formula & space group & system & functional & remark & result & measured \\
\hline
BiNaO$_6$Zr$_2$ & R3 & -1% isotropic strain within the (10$\bar{1}$0) plane & GGA-PBEsol & - & ε(0) 33 & - \\
La2In & P63/mmc & +3% biaxial strain in the (0001) plane, other dimensions held & r²SCAN & - & mean distance to the closest neighbouring atom 3.429 Å; distance from indium to the closest atom in its first coordination shell 3.352 Å; longest In bond length in the first coordination shell 3.801 Å & - \\
BrCl$_2$Rb$_3$ & P$\bar{6}$m2 & uniaxial [0001] strain of +1.2% & GGA-PBE & - & strain averaged over the two transverse directions -0.309 % & - \\
As$_4$Si$_3$ & P31c & -2.4% isotropic strain within the (0001) plane & HSE03 & doubtful: the step to a band edge, which was taken from another method's bands, may not hold here & calculated direct gap E$_g$,dir 0.664 eV & - \\
HfSi$_4$TaZr$_2$ & Pmmm & - & GGA-PBEsol & - & volume per atom 17 Å³/atom & - \\
Al$_3$As$_2$Sb & P3m1 & - & SevenNet-0+D3(BJ) (machine-learned potential) & - & volume per atom 25 Å³/atom & - \\
O$_2$SnZn & P4mm & - & vdW-DF-cx & - & c$_{44}$ -11.31 GPa & - \\
palmierite-type strontium orthovanadate & - & uniaxial [0001] strain of +1.2% & GGA-PBEsol & - & calculated direct gap E$_g$,dir 3.755 eV & unstrained Sr3V2O8 (R-3m): band gap = 3.45 eV (powder, 295 K, UV-visible diffuse reflectance) \\
chalcopyrite copper gallium diselenide & - & - & PBEsol+D3(BJ) & without LO-TO splitting & maximum zone-center phonon frequency (no LO-TO splitting) 258 1/cm & highest zone-centre phonon = 273 cm⁻¹ (chalcopyrite, single crystal, E mode, Raman) \\
In3GaN4 & C2/m & -0.8% biaxial strain in the (001) plane & GGA-PBEsol & - & longest Ga bond length in the first coordination shell 2.274 Å; strain perpendicular to the (001) plane 0.597 % & - \\
HfSTe & - & atomically thin sheet, both in-plane lattice constants changed by +0.5% & GGA-PBE & without LO-TO splitting & maximum zone-center phonon frequency (no LO-TO splitting) 280 1/cm & - \\
cubic strontium stannate & Pm$\bar{3}$m & uniaxial ε_[111] = +2%, ε$_⊥$ = 0 & LDA & - & effective mass of electrons 0.15 m0 & - \\
Al$_2$N$_7$Sc$_3$Y$_2$ & R3m & -0.5% isotropic strain within the (0001) plane & GGA-PBEsol & - & volume per atom 11 Å³/atom & - \\
Ba$_2$O$_6$TiZr & P4/mmm & -1.2% isotropic strain within the (001) plane & GGA-PBEsol & - & volume per atom 13 Å³/atom & - \\
GeSi & Cm & - & GGA-PBE & - & harmonic average of the effective mass of holes over crystal directions 0.133 m0 & - \\
VS$_2$ (vanadium disulfide) & - & atomically thin sheet, at the lattice parameters of TaS$_2$ & GGA-PBEsol & - & density of states within about 0.2 eV of the Fermi energy 0.500 states/eV per atom; spin polarization ratio near the Fermi energy 20.48 %; maximum site-projected spin moment 0.869 Bohr magnetons & - \\
As$_2$Ga$_2$InP & P3m1 & uniaxial [11$\bar{2}$0] strain of +2% & GGA-PBE & - & lattice parameter a 4.109 Å; c-axis lattice parameter 10.09 Å; density 4.833 g/cc; mean distance to the closest neighbouring atom 2.495 Å; distance from indium to the closest atom in its first coordination shell 2.579 Å; longest In bond length in the first coordination shell 2.603 Å & - \\
InN & F-43m & - & r²SCAN & doubtful: it includes the strain energy of another functional's geometry & energy relative to wurtzite 12.91 meV/atom & - \\
Ga$_3$Zn & Pm$\bar{3}$m & - & GGA-PBEsol & - & volume per atom 17 Å³/atom & - \\
Ba$_2$O$_6$SnTi & P4mm & +2% (001) biaxial strain, out-of-plane dimension fixed & GGA-PBE & - & mean distance to the closest neighbouring atom 2.177 Å; distance from barium to the closest atom in its first coordination shell 2.912 Å; longest Ba bond length in the first coordination shell 3.020 Å & - \\
K$_2$O$_6$TaV & P4mm & - & GGA-PBE & doubtful & density of states within about 0.2 eV of the Fermi energy 0.037 states/eV per atom & - \\
SnPbSi6 & R3m & - & MACE-MPA-0 (machine-learned potential) & - & lowest ω$_{opt}$(Γ) (< 0 if imaginary) 62.09 1/cm & - \\
BrCl$_4$Na$_5$ & R$\bar{3}$m & -2.25% (0001) biaxial strain, out-of-plane dimension fixed & PBEsol0 & - & calculated VBM–CBM gap 6.2 eV & - \\
Ag (silver) & C2/m & +1.2% isotropic strain within the (001) plane & EAM (force field) & - & volume per atom 17 Å³/atom & unstrained Ag (Fm-3m): volume = 16.87 Å³/atom (diffraction) \\